HSE06 run on Ca₃NbO₅ (C2/m, No. 12) finished: computed minimum vertical gap between the valence and conduction bands = 1.61 eV, D_calc = 3.81 g/cc
r²SCAN+rVV10 run on ordered Cd₀.₅Zn₀.₅SnSb₂ (Pc, No. 7) finished: computed minimum vertical gap between the valence and conduction bands = 0.10 eV
HSE06 run on SbO(PO₄) (C2/c, No. 15) finished: computed minimum vertical gap between the valence and conduction bands = 4.94 eV
HSE06 run on BeInAl₂SiN₅ (P2₁, No. 4) finished: computed minimum vertical gap between the valence and conduction bands = 4.64 eV, D_calc = 4.44 g/cc, E_compound − E_competing phases = 78 meV per atom
HSE06 run on Zn₃(PO₄)₂ (P2₁/c, No. 14) finished: computed minimum vertical gap between the valence and conduction bands = 5.37 eV
HSE06+D3 run on C₄H₂O₂N₄Se₉ (C2, No. 5) finished: computed minimum vertical gap between the valence and conduction bands = 2.79 eV, D_calc = 3.50 g/cc, E_compound − E_competing phases = 480 meV per atom
HSE06 run on NaLiS (Pnma, No. 62) finished: computed minimum vertical gap between the valence and conduction bands = 4.41 eV
HSE06 run on BaLaMoReO₆ (C2/m, No. 12) finished: computed minimum vertical gap between the valence and conduction bands = 2.33 eV, D_calc = 8.27 g/cc, E_compound − E_competing phases = 172 meV per atom
HSE06 run on B₆O (R3̄m, No. 166) finished: computed minimum vertical gap between the valence and conduction bands = 2.80 eV
HSE06 run on CsBiMn₄Te₃ (Amm2, No. 38) finished: computed minimum vertical gap between the valence and conduction bands = 2.00 eV, bandgap calculated with spin–orbit coupling (SOC) = 1.88 eV, D_calc = 4.56 g/cc, E_compound − E_competing phases = -16 meV per atom
HSE06 run on AsSe₂ (C2, No. 5) finished: computed minimum vertical gap between the valence and conduction bands = 1.89 eV
HSE06 run on orthorhombic-I ZrO2 (Pbca) finished: computed minimum vertical gap between the valence and conduction bands = 5.52 eV; vs lab value: ZrO2 (monoclinic, P21/c): smallest direct gap 5.3 eV (electron energy loss spectroscopy)